Simulation summary

1. Sr2In2Se5 in Ima2: SevenNet-0 (machine-learned potential) formation energy from the elements -1.2 eV per atom
2. Hf4CrC2N3 in I4mm: SevenNet-l3i5 (machine-learned potential) (remark: not the ground state) formation energy from the elements -1.2 eV per atom
3. CeNi in Cmcm, No. 63: r2SCAN formation energy from the elements -0.3 eV per atom [measured: formation enthalpy = -60.6 kJ/mol (powder, high-temperature direct synthesis calorimetry)]
4. InAl₂Ga₂Sb₅ in P1, No. 1: HSE06 formation energy from the elements -0.3 eV per atom
5. Hg₂Cu₂S₃Te in Cm, No. 8: vdW-DF3-opt1 (remark: doubtful: it includes the strain energy of another functional's geometry) formation energy from the elements -0.2 eV per atom
6. Cd₂LaNi in Cmcm, No. 63: PBEsol formation energy from the elements -0.4 eV per atom
7. Mo₄Ru₅Al in P4/mmm, No. 123: BEEF-vdW formation energy from the elements -0.1 eV per atom
8. PbCdSn₂Se₄ in I4/mmm, No. 139: PBEsol formation energy from the elements -0.5 eV per atom
9. K₂Cu₂CrTe₄ in C2/m, No. 12: r2SCAN formation energy from the elements -0.6 eV per atom
10. Ga₃Al₅N₇P in P3m1, No. 156: LDA (remark: doubtful: it includes the strain energy of another functional's geometry) formation energy from the elements -1.1 eV per atom
11. Fe₂InN in P6₃/mmc, No. 194: PBEsol formation energy from the elements 0.0 eV per atom
12. Fe₂Co₃MnNi₂ in Cmmm, No. 65: LDA (remark: not the ground state; doubtful) formation energy from the elements 0.0 eV per atom